Calculated properties

compound & symmetry & case & theory & result & measured \\
\hline
PdAuO$_{2}$ & Pmmm, no. 47 & - & r²SCAN & formation energy -0.27 eV atom⁻¹ & - \\
Ta2Ni3Pd3 & P4mm & - & r²SCAN & theoretical E$_{gap}$ 0.00 eV & - \\
CoIr$_{3}$ & Pm-3m, no. 221 & - & r²SCAN & formation energy 0.04 eV atom⁻¹ & - \\
SnGe2 & P-3m1 & - & r²SCAN & ρ 5.44 g/cm³; decomposition energy ΔE$_{d}$ (compound minus competing phases) 58 meV atom⁻¹; cohesive energy of the solid 3.62 eV atom⁻¹; total DOS at the Fermi energy 0.05 per eV per atom & - \\
Ir$_{2}$Si & Pnma, no. 62 & neutral Ir vacancy, Ir-rich & r²SCAN & formation energy E$_{f}$ 0.89 eV & - \\
NbW$_{3}$C$_{4}$ & P6$_{3}$/mmc, no. 194 & - & r²SCAN & magnetic moment per atom 0.00 Bohr magnetons per atom & - \\
Ba4GeO & Cmcm & (100) surface & PET-MAD & adsorption energy of intact NH$_{3}$ from a machine-learned potential, with geometries optimized by the same potential -0.57 eV & - \\
ZnBe$_{4}$Se$_{5}$ & I-4, no. 82 & - & r²SCAN+rVV10 & ρ 4.57 g/cm³; decomposition energy ΔE$_{d}$ (compound minus competing phases) 9 meV atom⁻¹; cohesive energy of the solid 3.98 eV atom⁻¹ & - \\
ZnAlAsS & R3m & (11-20) surface, slab: large & the study of adsorption in HSE06+D4 (starting from r²SCAN's structures) & HSE06-D4 adsorption energy of CO -0.65 eV & - \\
Li2GeO3 & Cmc21 & - & HSE & theoretical minimum direct band gap 5.73 eV; theoretical E$_{g}$ (with SOC) 5.67 eV & optical gap 6.0 eV \\
GdTiNbO6 & Pna21 & - & HSE & theoretical minimum direct band gap 5.14 eV & - \\
CdZnSe2 & P-4m2 & - & r²SCAN+rVV10 & compression modulus 60 GPa & - \\